Computed values

CuAu-ordered GaP0.5As0.5 was studied in GFN1-xTB (tight binding), where its atomic volume equals 23 Å3/atom.
Within MS2, LuNi2B2C [I4/mmm] is found to have an atomic volume of 10 Å3/atom.
Within r²SCAN+D3(BJ), In2SSe2 [P-3m1] (-1% biaxial strain in the (0001) plane) is found to have an atomic volume of 25 Å3/atom.
Within DFT (LDA), 4H-Ge (+1.5% biaxial strain in the (0001) plane) is found to have an atomic volume of 22 Å3/atom. As measured, unstrained Ge (Fd-3m) has a volume of 22.64 Å³/atom (298 K, diffraction).